Crystal & Symmetry & System & Method & Remark & Result & experiment \\
\hline
AgPS$_3$(110) & C2/m & 17.0 Å slab & PBE+D3 & doubtful: it includes the strain energy of another functional's geometry & surface energy per unit area 0.17 J/m^2 & - \\
InN & - & film with its surfaces parallel to the (11$\bar{2}$0) planes, thickness ~7 Å, Sc replacing the outermost In atoms & PBE & - & ionisation energy 3.51 eV & - \\
Ga$_2$Y(11$\bar{2}$0) & P6/mmm & 10.6 Å slab & PBE & - & surface energy per unit area 1.18 J/m^2 & - \\
ordered LiTa$_{0.5}$Nb$_{0.5}$O$_3$ & R3 & neutral O$_{i}$, 40-atom supercell, referenced to the pure elements & PBEsol & - & formation enthalpy 1.53 eV & - \\
InNiPdSb(100) & Pmn2$_1$ & 5.5 Å slab & r2SCAN & - & mean distance to the closest neighbouring atom 2.538 Å; vertical distance between the film's topmost and bottommost nuclei 3.796 Å; minimum interatomic distance 2.435 Å & - \\
BaLiB$_3$S$_6$ & Cc & - & PBE & - & conduction-band effective mass 1.57 mₑ & - \\
LuN & - & film with its surfaces parallel to the (001) planes, thickness ~10 Å, La replacing the outermost Lu atoms & r2SCAN & - & calculated E$_g$ 0.00 eV & - \\
TiSiO4 & P2 & - & PBEsol & - & mean Ti–neighbor distance (4 nearest neighbors) 1.804 Å & - \\
α-MoO3 & Pnma & sheet, 2 layers & PBE0@PBE & - & calculated smallest valence-to-conduction band gap at the same k-point 4.857 eV & MoO3 (orthorhombic alpha-MoO3, Pnma): smallest direct gap 3.2 eV (nanostructure, diffuse reflectance spectroscopy) \\
rutile TiO$_2$ & P4$_2$/mnm & - & HSE06 & - & calculated E$_g$ 3.33 eV & band gap 3.0 eV (rutile, bulk) \\
ZnHg$_2$S$_2$Se & P3m1 & neutral Hg$_{Zn}$, 24-atom simulation cell & PBE0 & - & calculated widest gap in the density of states around E$_F$ 1.062 eV; calculated HOMO-LUMO energy gap ΔE$_{HL}$ 1.062 eV & - \\
ordered GaAs$_{0.5}$Sb$_{0.5}$(010) & Pmc2$_1$ & 7.3 Å slab & vdW-DF-cx & - & ionisation energy 4.44 eV & - \\
Pb6S3Se2Te & C2/m & - & PBEsol & without LO-TO splitting & maximum zone-center phonon frequency (no LO-TO splitting) 193 1/cm & - \\
ordered Ge$_{0.75}$Si$_{0.25}$O$_2$ & P2/m & N$_{O}$ (site 3 of 4), 12.5% N substitution & r²SCAN+D3(BJ) & - & calculated widest gap in the density of states around E$_F$ 1.397 eV; calculated HOMO-LUMO energy gap ΔE$_{HL}$ 1.397 eV & - \\
In$_3$Ni$_2$(10$\bar{1}$0) & P$\bar{3}$m1 & 7.7 Å slab & PBE & - & mean distance to the closest neighbouring atom 2.577 Å; vertical distance between the film's topmost and bottommost nuclei 6.448 Å; minimum interatomic distance 2.496 Å & - \\
chalcopyrite ZnSiAs$_2$(110) & I$\bar{4}$2d & 7.9 Å slab & PET-OMat-S+D3(BJ) (machine-learned potential) & - & surface energy per unit area 0.88 J/m^2 & - \\
In6Te2Se3S & Cm & sheet, 1 layer & PBE+D3(BJ) & - & energy of cleavage 0.28 J/m^2 & - \\
pyrite-type CdS$_2$(001) & Pa$\bar{3}$ & 6.3 Å slab & PBEsol & - & EA 3.97 eV & - \\
monoclinic HfO$_2$(001) & P2$_1$/c & 5.3 Å slab & HSE06 & doubtful: a label or description may not fit the structure that was computed & calculated E$_g$ 5.87 eV & bulk HfO2 (monoclinic, P21/c): band gap 5.7 eV \\
CsCl-type CuSc(110) & - & 18.5 Å slab & PBE & - & mean distance to the closest neighbouring atom 2.733 Å; vertical distance between the film's topmost and bottommost nuclei 16.20 Å; minimum interatomic distance 2.672 Å & - \\
GaP & - & S$_{P}$, 1 out of 16 & PBEsol+D3(BJ) & doubtful: it includes the strain energy of another functional's geometry & substitution energy E$_{sub}$ 0.43 eV & - \\
GaCa$_4$LiAs$_4$(010) & Cm & 8.5 Å slab & PBE & - & mean distance to the closest neighbouring atom 2.643 Å; vertical distance between the film's topmost and bottommost nuclei 6.872 Å; minimum interatomic distance 2.367 Å & - \\
NiPdSi$_2$ & Pmm2 & - & PBEsol & - & lowest zone-center optical phonon frequency (negative if imaginary) 151.7 1/cm & - \\
ordered Ge$_{0.2}$Si$_{0.8}$C & R3m & B$_{Si}$ (site 2 of 4), 1 out of 16 & PBE & - & unit cell dimension a 3.106 Å; c-axis length 38.26 Å; average distance from the dopant site to its 4 nearest neighbors 1.782 Å; atomic volume change ΔΩ/Ω$_0$ -1.632 % & - \\